DFT results

compound & symmetry & case & method & remark & result & measured \\
\hline
Cd2Zn6SeS5Te2 & Cmm2 & - & GGA-PBE & - & density 4.761 g/cm³; mean distance to the nearest neighbour 2.455 Å; lattice constant a 8.166 Å; lattice constant b 8.191 Å; lattice constant c 11.59 Å; mean distance from Se to its 4 nearest neighbours 2.569 Å & - \\
In$_{3}$GaP$_{3}$As & Pm, no. 6 & - & GGA-PBE & doubtful: the gap is so narrow that the bands may be crossed or inverted & theoretical band gap 0.10 eV & - \\
3R-MoSe2 & R3m & sheet, 3 layers & PBE+D3(BJ) & doubtful & electron affinity 4.07 eV & - \\
Hf$_{5}$Al$_{2}$C$_{3}$ & R$\bar{3}$m, no. 166 & Ta$_{Hf}$ center (site 1 of 3), 20% Ta & PW91 & - & density of states within about 0.4 eV of the Fermi level 0.312 states/eV per atom & - \\
6H-carborundum & P6$_{3}$mc, no. 186 & Sb$_{Si}$ center (site 2 of 3), 1 in 24 & HSE & - & theoretical widest gap near the Fermi level 2.579 eV; theoretical gap between filled and empty levels 0.000 eV & undoped SiC (6H, P63mc): band gap = 3.0 eV (UV-Vis-NIR transmission) \\
zinc-blende magnesium selenide & F$\bar{4}$3m, no. 216 & - & vdW-DF & - & theoretical smallest direct gap 2.697 eV & band gap = 4.05 eV (zinc blende, 300 K) \\
CrNiTe$_{2}$ & Imm2, no. 44 & (010) surface, 11.4 Å film & GGA-PBEsol & - & density of states within about 0.2 eV of the Fermi level 0.722 states/eV per atom; spin polarisation near the Fermi level 23.79 %; largest spin moment on one atom 3.978 μB & - \\
HfWO4 & Cmmm & Si substituting for W, 1 in 4 & GGA-PBEsol & - & lattice constant a 6.565 Å; lattice constant b 6.475 Å; lattice constant c 3.185 Å; mean distance from the doped site to its 6 nearest neighbours 1.822 Å; change in volume per atom -4.617 % & - \\
MgNiO$_{2}$ & R$\bar{3}$m, no. 166 & neutral V$_{O}$ center, 28-atom cell, from the pure elements & r²SCAN & - & formation energy 5.58 eV & - \\
karrooite (MgTi2O5) & Cmcm & (001) surface, 9.9 Å film & LDA & - & theoretical smallest direct gap 2.598 eV & bulk MgTi2O5 (pseudobrookite, Cmcm): band gap = 3.4 eV \\
ordered PtSi$_{0.5}$Ge$_{0.5}$ & Pmc2$_{1}$, no. 26 & - & r²SCAN & doubtful: it includes the strain energy of another functional's geometry & energy of mixing from PtSi and PtGe in the Pnma structure 14.86 meV/atom & - \\
TiSiCSn & P3m1, no. 156 & - & HSE & - & magnetic moment 0.34 μB/atom & - \\
In & I4/mmm & (001) surface, 8.6 Å film & GGA-PBE & - & theoretical band gap 0.00 eV & bulk In (I4/mmm): band gap = 0 eV (a metal, no gap) \\
Mg$_{3}$Sb$_{2}$As$_{2}$P$_{2}$ & Cmm2, no. 35 & - & GGA-PBEsol & - & density of states within about 0.4 eV of the Fermi level 0.262 states/eV per atom & - \\
LiAlSi & P4/nmm & - & r²SCAN & - & lattice constant a 3.999 Å; lattice constant c 6.668 Å & - \\
HfTiSi4 & Amm2 & neutral Ti vacancy, under -2.4% of biaxial strain in the (010) plane (on the ordered crystal's own axes), 30-atom cell, from the pure elements & LDA & doubtful: it includes the strain energy of another functional's geometry & formation energy 2.97 eV & - \\